Computed values

CoNi2Sn6 (I4/mmm, no. 139) | PW91 | average volume per atom 20.6 Å^3/atom
As2Te2S (R3m) | rev-vdW-DF2 (remark: without LO-TO splitting) | highest phonon wavenumber at q = 0 (without LO–TO splitting) 216 cm-1
ScAlN2 (P3m1), at 5 GPa | PET-OMat-S (machine-learned potential) | stiffness matrix element C44 70.00 GPa | isotropic Poisson ratio (VRH) 0.339 | longitudinal sound velocity v_l (polycrystalline) 8.636 km/s | S-wave velocity of the polycrystalline material 4.265 km/s | Debye temperature derived from elastic moduli 619.0 K
NiAgPt2 (P4/mmm, no. 123) | DFT (LDA) | average volume per atom 14.0 Å^3/atom
GaAlAsSb (R3m, no. 160) | DFT-r2SCAN | calculated band gap 0.71 eV
B2PN (P-4m2, no. 115) | DFT-PBE | electron band mass 0.29 m_0
Hf2SiGe (Pmmm, no. 47) | DFT-r2SCAN (remark: doubtful: it includes the strain energy of another functional's geometry) | ΔH_f -0.46 eV atom⁻¹
Nb4C3N (Pm-3m, no. 221), on the lattice of Zr4C3N | DFT-r2SCAN (remark: doubtful) | density of states within about 0.2 eV of the Fermi energy 0.454 states/eV per atom
CdGeSb2Te5 (P3m1, no. 156) | DFT-HSE06 (remark: doubtful: the step to a band edge, which was taken from another method's bands, may not hold here) | calculated band gap 0.42 eV
cuprostibite (Cu2Sb), -1.5% uniaxial strain along [110] | DFT (LDA) | density of states within about 0.2 eV of the Fermi energy 0.296 states/eV per atom
GaAl3O6 (R32), R32 order with 50% unlike pairs | HSE06@PBE | calculated band gap 6.35 eV [experiment: GaAl3O6 (alloy, R-3c): band gap 7.88 eV (film, XPS energy-loss onset)]
rock-salt HfN (Fm-3m, no. 225), at 1.5 GPa | DFT-PBE | density of states within about 0.2 eV of the Fermi energy 0.308 states/eV per atom | avg. Fermi velocity v_F 10.77 10⁵ m/s | isotropically averaged Drude plasma energy 9.187 eV | product of resistivity and electron mean free path, averaged over directions 6.587 10⁻¹⁶ Ω m² [experiment: HfN (Fm-3m): plasma energy 8.01 eV (film, 295 K, Drude-Lorentz fit to published optical spectra)]